Computed values

When iridium aluminum bismuth antimonide (IrAl31Bi16Sb16) (No. 5) is calculated with r²SCAN+rVV10, the bulk modulus K is 52 GPa.
When strontium cadmium germanide (SrCd2Ge2) (No. 139) is calculated with r²SCAN, the bulk modulus K is 54 GPa.
We ran r²SCAN on copper arsenide (Cu2As) (No. 129) and found that its bulk modulus K is 120 GPa.
When cerium cadmium antimonide (Ce2CdSb4) (No. 115) is calculated with r²SCAN+rVV10, the bulk modulus K is 58 GPa.
We ran r²SCAN+rVV10 on copper mercury indium sulfide (Cu2HgIn2S5) (No. 8) and found that its bulk modulus K is 73 GPa.
We ran r²SCAN on copper indium germanide (Cu6InGe) (No. 25) and found that its bulk modulus K is 134 GPa.
We ran r²SCAN+rVV10 on zirconium aluminum nitride (Zr4AlN2) (No. 63) and found that its bulk modulus K is 171 GPa.
In experiments on BiFeO3 (R3c), the bulk modulus is 100 GPa (powder, synchrotron XRD in a diamond anvil cell at room temperature). When β-BiFeO3 is calculated with r²SCAN+rVV10, the bulk modulus K is 186 GPa.